Compound & Symmetry & Method & Result & lab value \\
\hline
CrFePt₂ & I-4m2 & r²SCAN & mean Bader basin volume (Cr) 10.0 Å³; mean Bader basin volume (Fe) 10.6 Å³; mean Bader basin volume (Pt) 18.2 Å³ & - \\
triclinic LiGeTe$_2$ & No. 2 & r2SCAN+rVV10 & electron density of states mass 0.34 m_e; effective density of conduction states at 300 K 5.1e+18 per cm³; distance to the next conduction band 0.57 eV; hole mass 0.70 m_e; hole density of states mass 1.8 m_e; effective density of valence states at 300 K 5.9e+19 per cm³ & - \\
rhombohedral Mg$_2$Pd$_2$Zn$_{15}$ & No. 166 & r²SCAN & absorption of a small sphere in water (400 to 700 nm) 10 μm²/μm³; absorption of a small sphere in water (700 to 1350 nm) 2.4 μm²/μm³ & - \\
orthorhombic K$_2$SiAs$_2$ & No. 72 & r2SCAN+rVV10 shifted to the HSE06 gap & refractive index at 589 nm (along a) 2.51; refractive index at 589 nm (along b) 2.65; refractive index at 589 nm (along c) 3.17 & - \\
monoclinic Mg$_2$CrTaO$_6$ & No. 11 & r2SCAN+U & electron density of states mass 1.2 m_e; effective density of conduction states at 300 K 3.3e+19 per cm³; distance to the next conduction band of its spin 0.15 eV; hole mass 3.9 m_e; hole density of states mass 6.0 m_e; effective density of valence states at 300 K 3.7e+20 per cm³ & - \\
orthorhombic Li$_2$MgHgF$_8$ & No. 65 & r²SCAN & electron density of states mass 4.8 m_e; effective density of conduction states at 300 K 2.7e+20 per cm³; distance to the next conduction band of its spin 0.55 eV; hole mass 3.5 m_e; hole density of states mass 6.7 m_e; effective density of valence states at 300 K 4.4e+20 per cm³ & - \\
RbTl3Np2Se6 & C2/m & r2SCAN+rVV10 & electrons per atom (filled shells, Rb 4p) 6.0; band centre from the valence band top (filled shells, Rb 4p) -10.67 eV; electrons per atom (filled shells, Tl 6s) 1.9; band centre from the valence band top (filled shells, Tl 6s) -4.80 eV; electrons per atom (filled shells, Tl 6p) 1.0; electrons per atom (filled shells, Np 6d) 2.3 & - \\
Hf3CSe3 & P21/m & r²SCAN & mean Bader charge (Hf) 1.89 e; mean Bader charge (C) -2.31 e; mean Bader charge (Se) -1.12 e & - \\
trigonal Hg$_2$PaF$_6$ & No. 162 & r²SCAN & states at the Fermi level 0.071 per eV per atom & - \\
monoclinic AlGe & No. 8 & r²SCAN & mean Bader charge (Al) 1.72 e; mean Bader charge (Ge) -1.72 e & - \\
La2SbS & P-3m1 & r2SCAN+rVV10 & resistivity times mean free path along worst axis 69.0 ×10⁻¹⁶ Ω m² & - \\
monoclinic Li$_3$LaI$_6$ & No. 5 & r2SCAN+rVV10 & nearest neighbours (Li–I) 2.94 Å; nearest neighbours (La–I) 3.15 Å & - \\
hexagonal Zr$_3$Pd$_2$In$_3$ & No. 189 & r²SCAN & bulk modulus 118 GPa & - \\
rock salt AgBr & - & r²SCAN & shear modulus 10.1 GPa; Young's modulus 28.2 GPa; Poisson ratio 0.40; density 6.44 g/cm³; hydrostatic bulk modulus 45.4 GPa; universal anisotropy index 0.65 & shear modulus = 8.8 GPa, Young's modulus = 24.7 GPa, Poisson's ratio = 0.399, density = 6473 kg/m³ (cubic, 293 K), bulk modulus = 40.5 GPa (300 K) \\
tetragonal FeIn$_2$Te$_4$ & No. 121 & r2SCAN+rVV10 shifted to the HSE06 gap & calculated onset above band gap 0.17 eV; onset of direct absorption at 10 per μm 2.12 eV; direct absorption at 589 nm 8.3 per μm; efficiency of an ideal solar cell 0.5 μm thick by direct absorption 26.9 % & - \\
rhombohedral SrLa$_2$Mg$_9$ & No. 166 & r²SCAN & volume 28.2 Å³/atom & - \\
triclinic La$_7$Ta$_3$W$_4$O$_{30}$ & No. 2 & r²SCAN & electrons per atom (filled shells, W 5d) 3.0; band centre from the valence band top (filled shells, W 5d) -4.20 eV; electrons per atom (filled shells, O 2p) 4.8; band centre from the valence band top (filled shells, O 2p) -2.08 eV & - \\
tetragonal LaCu$_2$GaAl & No. 129 & r²SCAN & nearest neighbours (Cu–Al) 2.48 Å; nearest neighbours (Cu–Ga) 2.51 Å; nearest neighbours (La–Cu) 3.28 Å & - \\
rhombohedral SrLaSe$_2$ & No. 166 & r2SCAN+rVV10 & nearest neighbours (La–Se) 3.06 Å; nearest neighbours (Sr–Se) 3.08 Å & - \\
cubic Am$_2$CrGa$_6$ & No. 225 & r²SCAN & electrons per atom (filled shells, Ga 4s) 1.0; band centre from the Fermi level (filled shells, Ga 4s) -6.01 eV; electrons per atom (filled shells, Ga 4p) 2.0; band centre from the Fermi level (filled shells, Ga 4p) -2.76 eV & - \\
tetragonal Y$_2$MgHfN & No. 123 & r²SCAN & interband ε2 (3 eV) 13; interband ε2 (5 eV) 4.3 & - \\
monoclinic Ga$_2$TeSe$_2$ & No. 9 & r2SCAN+rVV10 & elastic constant (C46) -1.4 GPa & - \\
CrSiAsO & Pmc21 & r²SCAN & volume 16.0 Å³/atom & - \\
trigonal CaLa$_2$C & No. 164 & r²SCAN & nearest neighbours (La–C) 2.62 Å; nearest neighbours (Ca–Ca) 3.80 Å & - \\
LuF3 & P-3m1 & r2SCAN with spin–orbit coupling & valence spin splitting 0.00 meV; valence spin splitting coefficient α 0.00 eV Å; conduction spin splitting 0.00 meV; conduction spin splitting coefficient α 0.00 eV Å & - \\
Ba6PtSb2 & P-62m & r2SCAN+rVV10 & density 5.98 g/cm³ & - \\
triclinic C$_5$H$_{11}$F$_3$N$_2$ & No. 2 & r2SCAN+rVV10 & electron density of states mass 4.6 m_e; effective density of conduction states at 300 K 2.5e+20 per cm³; distance to the next conduction band 0.21 eV; hole mass 39 m_e; hole density of states mass 19 m_e; effective density of valence states at 300 K 2.2e+21 per cm³ & - \\
orthorhombic Fe$_2$NiB & No. 62 & r²SCAN & magnetisation 1.55 T; spin polarisation at Fermi level -36 % & - \\
triclinic C$_{10}$H$_8$MnN$_6$O$_4$S$_2$ & No. 2 & HSE06 & calculated least direct gap 2.09 eV & - \\
rhombohedral CaOsF$_6$ & No. 148 & HSE06 & calculated band gap 2.31 eV & - \\
CoGeIrO6 & P-31c & r2SCAN+U & net moment 0.00 μB/atom & - \\
Sr2GaGeN & P21/m & r2SCAN with spin–orbit coupling & valence spin splitting 0.00 meV; valence spin splitting coefficient α 0.00 eV Å; conduction spin splitting 0.00 meV; conduction spin splitting coefficient α 0.00 eV Å & - \\